formula; space group; case; functional; remark; result; observed
HfGeVN4; No. 91; -; r2SCAN meta-GGA; -; net magnetic moment 0.00 μB/atom; -
TaMoO4; I41md; -; r²SCAN+U; without LO-TO splitting; highest zone-center phonon frequency 825 cm-1; -
KTlBi2; P-3m1; -; r²SCAN+rVV10; -; net magnetic moment 0.00 μB/atom; -
β-manganese(IV) oxide; -; -; HSE06, on the structure from r²SCAN+U, of the electrons alone, at long wavelengths; -; "refractive index in HSE06 2.916; birefringence in HSE06 0.204"; refractive index = 2.4 (pyrolusite, at 589 nm)
ZnCo2Se4; No. 12; -; r²SCAN+rVV10; -; formation energy -0.34 eV/atom; -
MgZr4N6(10-1) surface; No. 12; -; DFT (PBEsol); -; surface energy 1.31 J/m2; -
PtPaSe; No. 129; -; r²SCAN+rVV10; -; volume 21.4 Å³/atom; -
CaMg2(PO4)2; No. 147; -; r2SCAN meta-GGA; -; "shear modulus 33 GPa; Young's modulus 87 GPa"; -
Sb4TeSe5(0001) surface; No. 160; -; r²SCAN+rVV10; -; surface energy 0.16 J/m2; -
KB3S5; No. 5; -; r2SCAN meta-GGA; -; "density 2.03 g/cm³; energy above competing phases 37 meV/atom; cohesive energy 4.51 eV/atom"; -
Na2Cd3HfO6(103) surface; No. 70; -; r2SCAN meta-GGA; -; ionization energy 4.95 eV; -
K2CuHgSiAs3; No. 6; -; HSE06 hybrid DFT; -; "calculated least direct gap 0.73 eV; calculated band gap with spin-orbit coupling 0.69 eV"; -
olivine-type Ca2GeS4; -; -; r²SCAN+rVV10, averaged at 300 K; -; mean hole mass 1.99 mₑ; -
ZnInF3; No. 194; -; r2SCAN meta-GGA; -; net magnetic moment 0.00 μB/atom; -
chalcopyrite magnesium silicon diphosphide; No. 122; -; HSE06 hybrid DFT; -; calculated band gap 2.00 eV; band gap = 2.34 eV (chalcopyrite, UV-vis-NIR transmittance)
CsHfON; Pbca; temperature: 300; Boltzmann equation in PET-MAD, on a structure that the potential relaxed and DFT didn't; -; "mean lattice thermal conductivity at 300 K by the Boltzmann equation in a learned potential 0.95 W/(m K); lattice thermal conductivity in its best direction at 300 K by the Boltzmann equation in a learned potential 1.10 W/(m K); lattice thermal conductivity in its worst direction at 300 K by the Boltzmann equation in a learned potential 0.80 W/(m K); ratio of the best direction's lattice thermal conductivity to the worst's at 300 K by the Boltzmann equation in a learned potential 1.37; mean lattice thermal conductivity with one isotope of each element at 300 K by the Boltzmann equation in a learned potential 0.95 W/(m K); mean width of the phonons, as a share of their frequency, at 300 K by the Boltzmann equation in a learned potential 7.73 %"; -
Ti4NbC3N2; No. 71; -; r²SCAN with the coupling to phonons; -; Sommerfeld coefficient γ in r2SCAN, with any correction for spin-orbit coupling 12.97 mJ/(mol K²); -
NF3; P63mc; (11-22) surface; r²SCAN+rVV10; -; surface energy 0.09 J/m2; -
AgAuIn2S4; No. 121; -; r²SCAN+rVV10; -; net magnetic moment 0.00 μB/atom; -
MgHg2; No. 139; start: r²SCAN; G0W0 from r²SCAN; -; "quasiparticle weight Z at the Fermi level by G0W0 from r2SCAN 0.76; narrowing of the bands at the Fermi level by G0W0 from r2SCAN -1 %; occupied bandwidth by G0W0 from r2SCAN 9.66 eV"; -
PbHfS3; Cmcm; -; HSE06, on the structure from r²SCAN+rVV10, of the electrons alone, at long wavelengths; -; "birefringence in HSE06 0.106; refractive index in HSE06 2.970"; -
Mn2NiBe; No. 129; -; r2SCAN meta-GGA; -; net magnetic moment 0.11 μB/atom; -
HgZn3O4; No. 31; -; r2SCAN meta-GGA; -; "shear modulus 29 GPa; Young's modulus 81 GPa"; -
LiTiPtIn; No. 216; temperature: 300; r2SCAN meta-GGA; -; "lattice thermal conductivity in its best direction at 300 K by the Boltzmann equation in r2SCAN 7.58 W/(m K); mean lattice thermal conductivity with one isotope of each element at 300 K by the Boltzmann equation in r2SCAN 7.65 W/(m K); share of the heat-carrying phonons' scattering that is by four-phonon collisions at 300 K by the Boltzmann equation in r2SCAN 7.5 %; free path beyond which half of the heat is carried at 300 K by the Boltzmann equation in r2SCAN 64.8 nm; lattice thermal conductivity along a at 300 K by the Boltzmann equation in r2SCAN 7.58 W/(m K); lattice thermal conductivity along b at 300 K by the Boltzmann equation in r2SCAN 7.58 W/(m K)"; -